We ran MACE-MPA-0 (machine-learned potential) on rhombohedral Ga5AlP2As4 in R3 and found that its volume is 22.7 Å^3/atom.
When orthorhombic ordered Ge0.5Si0.5O2 in Cmmm (pressurized to 8 GPa) is calculated with DFT (PBEsol), the one-third of the trace of the high-frequency dielectric tensor is 3.901 and the long-wavelength index of refraction (isotropic average) is 1.975.
We ran DFT (PBE) on orthorhombic AsTaO4 in Cmcm and found that its volume is 13.9 Å^3/atom.
We ran DFT (PBEsol) on rhombohedral CdZn2In2O6 in R3m (remark: doubtful: the gap is so narrow that the bands may be inverted) and found that its conduction-band effective mass is 0.09 m_e.
When tetragonal ZrTi3CrN5 in I4mm is calculated with DFT (PBE), the heat of formation is -1.41 eV per atom.
When rhombohedral ordered Mg0.5Zn0.5O in R3m (pressurized to 4 GPa) is calculated with DFT-LDA, the volume is 11.3 Å^3/atom.
Measurements on GaAlO3 (alloy, R-3c) find a band gap of 6.45 eV (film, XPS energy-loss onset). When rhombohedral GaAlO3 in R3m (uniaxially strained by -1% along [1-100]) is calculated with PBE+D3(BJ), the calculated band-gap energy is 1.95 eV.
When In4TiAlAs5P in Cm is calculated with DFT (PBE), the volume is 27.3 Å^3/atom.
As measured, RuSi (P213) has a band gap of 0.26 eV (electrical transport). We ran r2SCAN+SOC on B20 ruthenium monosilicide and found that its calculated Eg^dir is 0.311 eV.
We ran DFT (PBEsol) on rhombohedral ordered Sc0.75Ga0.25N in R-3m (lattice parameters set to Sc3InN4 values) (remark: without LO-TO splitting) and found that its highest-frequency Γ mode without LO–TO splitting is 608 cm^-1.
We ran DFT-LDA on monoclinic AlGeSiO6 in P2 ((001) biaxial strain, ε = +0.8%) and found that its a-axis lattice constant is 5.242 Å, its b lattice parameter is 5.968 Å, its c is 5.195 Å, its density is 2.603 g/cm³, its average nearest-neighbor distance ⟨dNN⟩ is 1.664 Å and its shortest Ge–neighbor distance in the first coordination shell is 1.726 Å.
When Pb2ZrHfO6 in R3m is calculated with DFT (PBE), the static εr is 51.3.
When tetragonal CuGaSn in I4mm is calculated with DFT (PBEsol), the density of electronic states g(E) within roughly 0.2 eV on either side of the Fermi level is 0.392 states/eV per atom and the mean carrier speed at the Fermi energy is 11.44 10⁵ m/s.
When HfZr2TiO8 in C222 is calculated with DFT-LDA, the calculated band-gap energy is 2.96 eV.
We ran vdW-DF-C09 on tetragonal Cs2BaSnI6 in P4/m ((001) biaxial strain, ε = +1%) and found that its calculated band-gap energy is 1.54 eV.
We ran DFT-LDA on MoSeO4 in P2/m (at 5 GPa) and found that its magnetic moment per atom is 0.00 μB/atom.
When trigonal HfSSe in P3m1 (pressurized to 0.5 GPa) is calculated with PBE0, the calculated band-gap energy is 2.07 eV.
When SiC in P63mc (+1% biaxial strain in the (0001) plane) is calculated with PET-OMat-S (machine-learned potential), the strain energy is 3.660 meV per atom and the average in-plane normal stress (+ tensile, − compressive) is 5.470 GPa.
We ran PET-MAD-S 1.6 (machine-learned potential) on CsCl-type AuZn ((001) biaxial strain, ε = +2%) and found that its frequency of the lowest Γ-point optical mode (negative values denote imaginary frequencies) is 122.7 cm^-1.
When rhombohedral BiSbSe3 in R3m (R3m site ordering, fraction of unlike pairs = 50%) is calculated with r2SCAN+D4, the calculated band-gap energy is 0.16 eV.
When HgMg3S4 in Pm (at 4.5 GPa) is calculated with DFT (PBEsol), the frequency of the lowest Γ-point optical mode (negative values denote imaginary frequencies) is 23.26 cm^-1, the one-third of the trace of the high-frequency dielectric tensor is 5.082 and the long-wavelength index of refraction (isotropic average) is 2.254.
When trigonal VCrRu2N4 in P3m1 is calculated with DFT (PBEsol), the density of electronic states g(E) within roughly 0.2 eV on either side of the Fermi level is 0.800 states/eV per atom.
When rhombohedral CoFe in R-3m is calculated with DFT-LDA (remark: doubtful: it includes the strain energy of another functional's geometry), the energy difference ΔE with respect to the P21/m phase is 23.50 meV per atom.
We ran DFT (PBEsol) on hexagonal NbMo2C3 in P-62m (pressurized to 10 GPa) and found that its density of electronic states g(E) within roughly 0.2 eV on either side of the Fermi level is 0.364 states/eV per atom.